Computed values

- rutile GeO2 [P42/mnm], -1% biaxial strain in the (001) plane: LAK hole effective mass (harmonic mean over directions) 1.327 m0, ΔE vs. the undeformed cell 2.789 meV per atom, mean in-plane stress (negative in compression) -4.227 GPa
- ScInN2 [R-3m], +1.5% biaxial strain in the (0001) plane: GW (G0W0@PBE) computed bandgap energy 2.8 eV
- Sn6SSe5 [No. 38]: rev-vdW-DF2 volume per atom 26 A^3/atom
- ZnSiN2 [P-6m2], at 4 GPa: rev-vdW-DF2 unit-cell parameter a 3.163 Å, c-axis lattice parameter 5.279 Å, mass density 4.410 g/cc, mean nearest-neighbor separation 1.826 Å, min. Si–1NN distance 1.826 Å, longest Si–neighbour distance in the first coordination sphere 1.826 Å
- InGaAl2O6 [Cm], +1% biaxial strain in the (001) plane, other dimensions held: DFT-PBE hole effective mass (harmonic mean over directions) 5.454 m0, ΔE vs. the undeformed cell 1.820 meV per atom, mean in-plane stress (negative in compression) 2.983 GPa
- ordered W0.125Mo0.875N [No. 8]: SevenNet-0 (machine-learned potential) incompressibility 349 GPa
- TiCoSi4 [No. 38]: SevenNet-l3i5 (machine-learned potential) Voigt–Reuss–Hill shear modulus 32.03 GPa, Young's modulus E in the Hill approximation 89.14 GPa, polycrystalline Poisson's ratio ν (Hill average) 0.392, vL (polycrystal) 6.287 km s⁻¹, transverse acoustic velocity vT in polycrystalline form 2.653 km s⁻¹, Debye temperature derived from elastic moduli 376.7 K
- Zn2SeTe [P3m1], +3% uniaxial strain along [0001]: GW (G0W0@PBEsol) computed bandgap energy 1.0 eV; vs experiment: unstrained ZnSe0.5Te0.5 (alloy, F-43m): band gap 2.3 eV
- Mn2SeTe [P4mm]: DFT (LDA) DOS near EF (about ±0.2 eV) 0.735 states/eV per atom, average Fermi velocity 2.569 10⁵ m/s, degree of spin polarisation around EF 45.41 %, largest atomic spin magnetic moment 1.403 μ_B
- Mg3MnO4 [No. 12], -0.75% strain applied along the [001] axis: DFT-PBEsol unit-cell parameter a 10.04 Å, cell length b 3.006 Å, c-axis lattice parameter 5.194 Å, mass density 4.129 g/cc, mean nearest-neighbor separation 2.105 Å, min. Mg–1NN distance 2.091 Å
- LiMg2Pt [No. 225]: DFT-PBEsol C44 58.40 GPa, polycrystalline Poisson's ratio ν (Hill average) 0.289, vL (polycrystal) 4.419 km s⁻¹, transverse acoustic velocity vT in polycrystalline form 2.406 km s⁻¹, Debye temperature derived from elastic moduli 316.3 K
- ordered ScIn0.5Ga0.5Se3 [No. 146]: DFT-PBEsol softest optical mode frequency at q = 0 (negative if unstable) 60.85 1/cm
- ordered BaZr0.5Ti0.5O3 [No. 123], +2% (110) biaxial strain: DFT-PBEsol volume per atom 14 A^3/atom
- ordered Mg0.5Cd0.25Zn0.25Te [No. 6]: DFT-PBEsol ΔEf -0.6 eV atom⁻¹
- Co2PtNiSi4 [Pm]: PET-OMat-S (machine-learned potential) volume per atom 13 A^3/atom
- BP [No. 194], -0.5% strain applied along the [1-100] axis: GFN1-xTB (tight binding) volume per atom 16 A^3/atom; vs experiment: unstrained BP (F-43m): volume 11.77 Å³/atom (diffraction)
- CuCd2GaS4 [No. 121]: DFT-PBE C13 53.18 GPa, C33 86.47 GPa, C44 32.24 GPa, polycrystalline Poisson's ratio ν (Hill average) 0.330, vL (polycrystal) 4.564 km s⁻¹, transverse acoustic velocity vT in polycrystalline form 2.299 km s⁻¹
- AuAgBrI [No. 156]: PBE+D3(BJ) volume per atom 29 A^3/atom
- MoSeS [No. 12], -1% (100) biaxial strain: r2SCAN+D3(BJ) volume per atom 19 A^3/atom
- Sr2SnTiO6 [No. 123]: MS2 computed bandgap energy 2.4 eV
- ZnSiO3 [No. 155], +1.2% strain applied along the [0001] axis: DFT-PBE computed bandgap energy 2.9 eV
- clinoenstatite (MgSiO3) [P21/c]: HSEsol computed minimum direct energy gap 6.613 eV; vs experiment: MgSiO3 (enstatite, Pbca): band gap 8.8 eV (300 K, normal-incidence specular reflectance)
- Cu2O [Pn-3m], +0.8% biaxial strain in the (001) plane: DFT-PBEsol mass density 6.187 g/cc, mean nearest-neighbor separation 1.841 Å, min. Cu–1NN distance 1.841 Å, longest Cu–neighbour distance in the first coordination sphere 1.841 Å, strain along the (001) plane normal -1.435 %; vs experiment: unstrained Cu2O (cuprite, Pn-3m): density 6.1 g/cm³ (specific gravity)
- CuSbSeTe [No. 156]: DFT-PBE (remark: without LO-TO splitting) ω_max(Γ) 181 1/cm
- CdMn3Te4 [No. 164], P = 3 GPa: DFT-PBE volume per atom 24 A^3/atom
- wurtzite InAs: DFT-r2SCAN (remark: without LO-TO splitting) ω_max(Γ) 213 1/cm; vs experiment: InAs (P63mc): highest zone-centre phonon 217.2 cm⁻¹ (nanostructure, 78 K, Raman scattering)
- laffittite (AgHgAsS3), -1% (001) biaxial strain: DFT-PBE volume per atom 23 A^3/atom; vs experiment: unstrained AgHgAsS3 (Cc): volume 21.86 Å³/atom (diffraction)
- In4NPAs2 [No. 1], Cm configuration, 54% heteroatomic pairs: r2SCAN+D3(BJ)-ATM (remark: doubtful: it includes the strain energy of another functional's geometry) total energy with respect to the Cm configuration with 46% unlike-atom pairs -19.43 meV per atom
- TaNb3As2N2 [Pmm2]: SevenNet-l3i5 (machine-learned potential) (remark: doubtful: it relaxed to a cell whose proportions differ from the given one's by over 8%; without LO-TO splitting) ω_max(Γ) 472 1/cm
- PtCo5Si3 [No. 38]: DFT-PBEsol net magnetization 0.5 μB per atom
- GeSiN2O [No. 4], +0.75% (100) biaxial strain: HSE06@PBE computed bandgap energy 5.1 eV
- NaAsF4 [No. 166]: rev-vdW-DF2 hole effective mass (harmonic mean over directions) 3.601 m0